DFT results

PbGaO(BO3) (Pnma); hybrid DFT (HSE06); computed minimum direct band gap: 4.59 eV; computed SOC-corrected band gap: 4.30 eV; density ρ: 6.69 g cm⁻³; energy relative to competing phases: -16 meV per atom
barium titanium tungsten oxide Ba<sub>5</sub>Ti<sub>2</sub>W<sub>2</sub>O<sub>15</sub> (P-3m1, no. 164); DFT (r2SCAN); shear modulus: 74 GPa; elastic modulus: 188 GPa
sodium yttrium oxide Na<sub>5</sub>YO<sub>4</sub> (Immm, no. 71); DFT (r2SCAN); ΔH<sub>f</sub>: -1.98 eV/atom
iron platinum silicide Fe<sub>64</sub>PtSi<sub>63</sub> (Pm-3m, no. 221); DFT (r2SCAN); computed energy band gap: 0.00 eV
W-Mo compound W<sub>3</sub>Mo (Fm-3m, no. 225); DFT (r2SCAN); bulk modulus K: 309 GPa
barium yttrium oxide BaY<sub>2</sub>O<sub>4</sub> (Pnma, no. 62), ion: Cu, by: interstitial, directions: 1; a search for hops corrected in HSE06 (with a learned potential, which alone relaxed some or all structures); copper interstitial migration energy along the most favorable pathway (HSE06): 0.819 eV
K<sub>2</sub>Ca<sub>2</sub>(CO<sub>3</sub>)<sub>3</sub>(12-32) surface (R3, no. 146); r2SCAN+rVV10; surface formation energy: 0.68 J m-2
Be26PdSe27 (F-43m); HSEsol; computed energy band gap: 0.00 eV
B2 ScSb, no spin; DFT (r2SCAN); ΔH<sub>f</sub>: -0.67 eV/atom; vs observed: ScSb (Fm-3m): formation enthalpy -224 kJ/mol, or -1.161 eV/atom (298 K, direct synthesis calorimetry)
Mg16HfSn7Ge8P32 (I-4); r2SCANh; ΔH<sub>f</sub>: -0.43 eV/atom
potassium calcium lead oxide K<sub>2</sub>CaPbO<sub>4</sub> (P2/m, no. 10); hybrid DFT (HSE06); computed energy band gap: 2.61 eV
layered Li<sub>2</sub>MnO<sub>3</sub> (C2/m, no. 12); DFT (r2SCAN); average volume per atom: 8.2 Å³/atom; vs observed: volume 8.24 Å³/atom (diffraction)
Zn<sub>2</sub>SnSiAs<sub>4</sub> (I-4, no. 82); DFT (r2SCAN); average volume per atom: 23.3 Å³/atom
RaMo(AsO<sub>4</sub>)<sub>2</sub> (C2/m, no. 12); r2SCAN+U; ΔH<sub>f</sub>: -2.01 eV/atom
InB<sub>3</sub>O<sub>6</sub> (C2, no. 5); hybrid DFT (HSE06); magnetic moment: 0.00 Bohr magnetons per atom
silver cadmium aluminum telluride AgCd<sub>2</sub>AlTe<sub>4</sub> (I-42m, no. 121), (110) facet; r2SCAN+rVV10 (remark: about 0.3 eV less on a face of like energy); semilocal EA: 3.89 eV; semilocal ionisation potential IP = E<sub>vac</sub> − E<sub>V</sub>: 5.44 eV
Sr<sub>6</sub>P<sub>3</sub>N(21-34) surface (R-3, no. 148); DFT (r2SCAN); surface formation energy: 0.65 J m-2
radium scandium oxide Ra<sub>3</sub>Sc<sub>2</sub>O<sub>6</sub> (I4/mmm, no. 139); hybrid DFT (HSE06); computed minimum direct band gap: 3.26 eV; computed SOC-corrected band gap: 3.27 eV
Bi<sub>2</sub>O<sub>2</sub>(SO<sub>4</sub>) (C2/c, no. 15), N<sub>i</sub>; the study of a defect (r2SCAN, against HSE06's band edges); defect formation energy at mid-gap under the most favorable growth conditions: 4.34 eV; interstitial formation energy at mid-gap (elemental reference): 3.31 eV
titanium niobium carbide TiNb<sub>2</sub>C<sub>2</sub> (Fddd, no. 70), (013) facet; DFT (r2SCAN) (remark: on (013), with the saddle 0.37 eV below the gas); dissociative adsorption barrier of gas-phase NH<sub>3</sub> (r2SCAN): 0.00 eV
magnesium zinc telluride Mg<sub>3</sub>ZnTe<sub>4</sub> (I-42m, no. 121), (110) facet; r2SCAN+rVV10; semilocal ionisation potential IP = E<sub>vac</sub> − E<sub>V</sub>: 5.95 eV; semilocal EA: 3.29 eV
sodium thorium chloride Na<sub>2</sub>ThCl<sub>6</sub> (P4<sub>2</sub>/mnm, no. 136); hybrid DFT (HSE06); computed minimum direct band gap: 6.26 eV; computed SOC-corrected band gap: 6.25 eV; density ρ: 3.01 g cm⁻³; energy relative to competing phases: -11 meV per atom
Ca2Ni6P3 (P-62m), (10-10) surface, no spin; DFT (r2SCAN); work function φ: 3.17 eV
Ca-Ni compound CaNi<sub>5</sub> (P6/mmm, no. 191); DFT (r2SCAN); magnetic moment: 0.43 Bohr magnetons per atom
lanthanum bismuth scandium oxide La<sub>17</sub>Bi<sub>6</sub>ScO<sub>36</sub> (P1, no. 1); r2SCANh (remark: with spin-orbit coupling); energy relative to competing phases: 92 meV per atom
Hf<sub>3</sub>BN<sub>2</sub> (Immm, no. 71), S<sub>i</sub>; DFT (r2SCAN) (remark: with one N atom pushed out of its site, with the framework broken); binding energy of a single interstitial S atom: -2.46 eV
Sn<sub>2</sub>Te<sub>2</sub>Se (Pnma, no. 62); r2SCAN+rVV10; weighted surface energy of the Wulff shape: 0.32 J m-2; percentage area of the main crystallographic form in the equilibrium habit: 36 %; Wulff shape flatness: 1.23; elongation of the equilibrium morphology: 1.575; sphericity of the Wulff shape: 0.90; energy of formation for a particle 5 nanometres in size: -0.193 eV/atom
Rh2Cu (P-3m1); r2SCAN+D4; density ρ: 11.47 g cm⁻³; energy relative to competing phases: 53 meV per atom; DOS at E<sub>F</sub>: 0.98 per eV per atom
nickel phosphide Ni<sub>7</sub>P<sub>4</sub> (P-6m2, no. 187); DFT (r2SCAN); shear modulus: 59 GPa; elastic modulus: 159 GPa
zirconium zinc nitride Zr<sub>4</sub>Zn<sub>2</sub>N (Fd-3m, no. 227); r2SCAN+rVV10; magnetic moment: 0.00 Bohr magnetons per atom
rocksalt ThSe; DFT (r2SCAN); shear modulus: 30 GPa; elastic modulus: 82 GPa
mercury beryllium telluride Hg<sub>3</sub>BeTe<sub>4</sub> (P-43m, no. 215); HSE06+D3; average volume per atom: 29.9 Å³/atom